Task: estimate the PET-OMat-S (machine-learned potential) result for B2NP (P3m1, #156).
Answer: elastic constant C44 163.1 GPa, Poisson's ratio (Hill average) 0.167, Vickers hardness (empirical estimate) 27.12 GPa, longitudinal speed of sound in a polycrystal 11.96 km/s, transverse speed of sound in a polycrystal 7.563 km/s and elastic Debye temperature 1200 K

Q: What does DFT-PBE give for Sn2GePb (P3m1) (remark: doubtful: it includes the strain energy of another functional's geometry)?
A: The formation energy is 0.2 eV/atom.

Task: estimate the DFT (LDA) result for NiSbTe4 (P2/m, #10).
Answer: formation energy -0.1 eV/atom

Task: estimate the rigid-ion Morse (force field) result for Zn4MgO5 (Cm, #8) (under biaxial strain of +0.5% in the (100) plane).
Answer: energy relative to the unstrained cell 0.317 meV/atom and mean in-plane stress, positive in tension 0.860 GPa

Q: What does DFT-PBEsol give for 3C-SiC (F-43m, #216) (remark: doubtful: the result may have an error that comes from the set-up or the analysis)?
A: The mean electron effective mass is 0.29 m_e.
Experiment gives it an electron mass of 0.31 m_e (zincblende).

Q: What does DFT-PBEsol give for face-centered cubic Ag?
A: The density of states within about 0.2 eV of the Fermi level is 0.263 states/eV per atom, the mean Fermi velocity is 14.16 10⁵ m/s, the shear modulus (Hill average) is 35.14 GPa, the Young's modulus (Hill average) is 95.99 GPa, the elastic constant C12 is 106.9 GPa and the elastic constant C44 is 53.60 GPa.
Measurements on it find a shear modulus of 28.6 GPa, a Young's modulus of 79 GPa (polycrystal, 291 K, worked, static or longitudinal vibrations), a C12 of 93.7 GPa (single crystal, 298 K) and a C44 of 46.1 GPa (single crystal).

Task: estimate the DFT-r2SCAN result for Cs2SnPbBr3Cl3 (Pmmm).
Answer: mean electron effective mass 0.17 m_e

Q: What does rev-vdW-DF2 give for 1T-TiSe2 (at 1.5 GPa)?
A: The density of states within about 0.2 eV of the Fermi level is 0.337 states/eV per atom and the mean Fermi velocity is 4.012 10⁵ m/s.

Q: What does r2SCAN+D3(BJ) give for HfWS3Te (P3m1, #156)?
A: The lattice constant a is 3.486 Å, the lattice constant c is 12.42 Å, the density is 7.443 g/cm³, the mean distance to the nearest neighbour is 2.527 Å, the shortest distance from Te to its first shell of neighbours is 2.858 Å and the longest distance from Te to its first shell of neighbours is 2.858 Å.

Task: estimate the rVV10 result for PbZnS2 (P-6m2).
Answer: formation energy -0.5 eV/atom

Q: What does DFT-PBEsol give for thortveitite-type In2Si2O7 (+2% biaxial strain in (001), no Poisson relaxation)?
A: The mean distance to the nearest neighbour is 1.739 Å, the shortest distance from In to its first shell of neighbours is 2.159 Å and the longest distance from In to its first shell of neighbours is 2.289 Å.

Q: What does DFT-PBE give for Zn2SiO4 (I-42d, #122) (shear strain of +2.25% between the [110] and [001] directions)?
A: The mean distance to the nearest neighbour is 1.749 Å, the shortest distance from Zn to its first shell of neighbours is 1.984 Å and the longest distance from Zn to its first shell of neighbours is 2.007 Å.

Task: estimate the SevenNet-0 (machine-learned potential) result for MnCdSe2 (I-42d, #122).
Answer: bulk modulus 53 GPa

Task: estimate the LAK result for Al2NP (R3m) (-0.75% biaxial strain in the (0001) plane).
Answer: calculated smallest direct gap 0.171 eV

Task: estimate the SevenNet-0 (machine-learned potential) result for Ti2ZrBa3Se9 (P4mm, #99) (under biaxial strain of -1.2% in the (100) plane).
Answer: volume 28 Å³/atom

Q: What does DFT-PBEsol give for Ga2Ca (R-3m, #166)?
A: The formation energy is -0.4 eV/atom.
Experiment gives Ga2Ca (P63/mmc) a formation enthalpy of -116 kJ/mol (give or take 0.05, at 298 K, by liquid-gallium solution calorimetry).

Task: estimate the DFT-PBE result for Ga2PSb (P-4m2, #115).
Answer: volume 25 Å³/atom

Task: estimate the DFT-PBE result for a 2D form of SnO.
Answer: calculated band gap 2.4 eV

Task: estimate the MACE-MPA-0+D3(BJ) (machine-learned potential) result for NbScPb2O6 (P4/mmm, #123).
Answer: formation energy -2.4 eV/atom

Task: estimate the DFT-PBE result for NbTaS2F4 (P4/mmm, #123) (uniaxial [100] strain of -3%).
Answer: density of states within about 0.2 eV of the Fermi level 0.412 states/eV per atom

Task: estimate the DFT-HSE06 result for antifluorite Rb2S.
Answer: calculated band gap 2.8 eV

Task: estimate the PET-OMAD-S+D3(BJ) (machine-learned potential) result for layered perovskite Ta2SrLi2O7 (I4/mmm, #139) (uniaxial [001] strain of +3%).
Answer: volume 12 Å³/atom
Experiment gives unstrained Ta2SrLi2O7 (I4/mmm) a volume of 11.83 Å³/atom (diffraction).

Task: estimate the PBE+D3(BJ) result for HfTiSe2Te2 (P3m1) (-1.5% biaxial strain in the (0001) plane).
Answer: density of states within about 0.2 eV of the Fermi level 0.368 states/eV per atom, energy relative to the unstrained cell 4.262 meV/atom and mean in-plane stress, positive in tension -1.679 GPa

Q: What does SevenNet-l3i5 (machine-learned potential) give for Zn2CdMgS4 (P3m1, #156) (+1.5% [11-20] uniaxial strain, lateral dimensions fixed)?
A: The energy relative to the unstrained cell is 1.397 meV/atom and the uniaxial stress, positive in tension is 1.314 GPa.